Al3BP3As (space group Pmm2), point defect Si_P (next to 2 Al and 2 B), site fraction 1/12
functional: r2SCAN+D3(BJ)-ATM
theoretical largest eigenvalue gap in the neighborhood of the Fermi level: 0.237 eV
theoretical HOMO-LUMO gap: 0.237 eV

HgVO3 (space group P-1), sheet, 1 layer
functional: LDA
theoretical E_gap: 2.3 eV

Fe3PtN (space group R-3m)
functional: HSE06
highest spin magnetic moment among all atomic sites: 2.964 μ_B

Heusler ErAg2In (110), 7.3 Å thick layer
functional: PBEsol
electronic density of states near the Fermi level (within about 0.2 eV): 2.361 states/eV per atom
spin polarization near the Fermi level: -77.17 %
highest spin magnetic moment among all atomic sites: 2.474 μ_B

Ge7S2SeTe4 (space group Cm), neutral point defect S_Ge (site 7 of 7), 42-site supercell, all Δμ = 0 relative to the elemental phases
functional: LDA
remark: doubtful: it includes the strain energy of another functional's geometry
energy of formation: 0.9 eV

Mg2NiS2O2 (space group Cmmm)
functional: TPSS
electronic density of states near the Fermi level (within about 0.4 eV): 0.294 states/eV per atom
spin polarization near the Fermi level: 28.51 %
highest spin magnetic moment among all atomic sites: 0.657 μ_B

CeCuOS (space group P4/nmm)
functional: PBEsol
volume per atom: 15 Å³/atom
observed: volume = 16.06 Å³/atom (diffraction)

Au5CuSn6 (11-20) (space group P-31m), 11.2 Å thick layer
functional: r2SCAN
workfunction: 4.5 eV

ordered In0.25Ga0.5Al0.25As (space group P-42m), point defect Sn_In, site fraction 1/4
functional: LDA
remark: doubtful: it includes the strain energy of another functional's geometry
substitution energy E_sub: 1.0 eV

RhClI2 (space group C2/m), sheet, 1 layer
functional: r2SCAN+D3(BJ)
VBM depth below vacuum: 6.0 eV

delafossite silver indium oxide, point defect Re_In, site fraction 1/7
functional: r2SCAN
remark: doubtful: the moment doesn't fit the electron count, so bands are partly filled on this k-mesh
net magnetic moment of the simulation cell (spin only): 3.056 μ_B
highest spin magnetic moment among all atomic sites: 1.752 μ_B

SrPt2CuGa (space group I-4m2)
functional: PBEsol
electronic density of states near the Fermi level (within about 0.4 eV): 0.425 states/eV per atom

Bi2Se3O10 (space group C2/c), Mg substituting for Bi, 1 in 4
functional: PBEsol
net magnetic moment of the simulation cell (spin only): 1 μ_B
highest spin magnetic moment among all atomic sites: 0.140 μ_B

MgO8Cl2 (space group P21/c)
functional: r2SCAN
unit cell dimension a: 4.876 Å
b-axis lattice constant: 8.484 Å
lattice parameter c: 7.868 Å

RbAu2PSe4 (space group I222)
functional: PBEsol
volume per atom: 28 Å³/atom

ordered Mg0.4Cd0.6S0.4Se0.6 (010) (space group Cm), 8.4 Å thick layer
functional: r2SCAN
E_vac − E_CBM: 3.8 eV

Pu4Bi3Sb (space group Pm-3m)
functional: BEEF-vdW
volume per atom: 34 Å³/atom

HfSeTe (space group Pm), sheet, 2 layers
functional: r2SCAN+D3(BJ)
E_vac − E_CBM: 5.0 eV

TaNbRu4Co2 (space group P4/mmm), neutral Ru vacancy, 32-atom cell, from the pure elements
functional: HSE06
remark: doubtful: it includes the strain energy of another functional's geometry
energy of formation: 2.8 eV

TaCuGe (space group Pnma), neutral point defect Ta_Cu, 24-atom simulation cell
functional: HISS
electronic density of states near the Fermi level (within about 0.4 eV): 0.261 states/eV per atom

Zr2TiO6 (101) (space group P42/mnm), 8.5 Å thick layer
functional: OFR2
remark: doubtful: it includes the strain energy of another functional's geometry
γ_surf: 1.2 J/m2

ScZr2N3, (10-10)-oriented slab, approx. thickness: 11 Å, orientation: {211} (parent cubic basis), substitution: C for outermost N
functional: r2SCAN
workfunction: 3.9 eV

ScPdAuAg (space group I-4m2)
functional: PET-MAD-S 1.6 (machine-learned potential)
remark: doubtful: it relaxed to a cell whose proportions differ from the given one's by over 8%
G_H: 42.23 GPa
Young's modulus E in the Hill approximation: 112.7 GPa
single-crystal elastic constant C11: 148.0 GPa
single-crystal elastic constant C12: 80.79 GPa
single-crystal elastic constant C13: 103.0 GPa
single-crystal elastic constant C33: 156.4 GPa

Co2Ag2Cu (space group C2/m)
functional: HSE06
net magnetization: 0.8 μB per atom

ordered Hf0.75Zr0.25O2 (space group I-42m), point defect Sc_Zr, site fraction 1/5
functional: HSE06
remark: doubtful: it includes the strain energy of another functional's geometry
substitution energy E_sub: 3.7 eV

RbNdS2 (space group R-3m)
functional: PBEsol
highest spin magnetic moment among all atomic sites: 2.911 μ_B

MgScSnN3 (space group Cc), point defect C_N (next to 1 Mg, 2 Sc and 1 Sn), site fraction 1/24
functional: DD-RSH-CAM
theoretical largest eigenvalue gap in the neighborhood of the Fermi level: 2.233 eV
theoretical HOMO-LUMO gap: 2.233 eV
net magnetic moment of the simulation cell (spin only): 1 μ_B
highest spin magnetic moment among all atomic sites: 0.533 μ_B

ordered InP0.5As0.5 (space group Pca21)
functional: PBEsol
volume per atom: 24 Å³/atom

Ta5W (010) (space group Cmmm), 20.8 Å thick layer
functional: r2SCAN
workfunction: 4.9 eV

Rh3Ni2Pt2 (space group Cmcm)
functional: PBEsol
mean Pt–neighbor distance (12 nearest neighbors): 2.652 Å

YPd6Sb4 (space group P-6m2), point defect P_Sb (6-fold site), site fraction 1/12
functional: HSE06
electronic density of states near the Fermi level (within about 0.4 eV): 0.324 states/eV per atom

hexagonal titanium diboride, point defect Br_B, site fraction 1/16
functional: WC
remark: doubtful: it includes the strain energy of another functional's geometry
substitution energy E_sub: 9.7 eV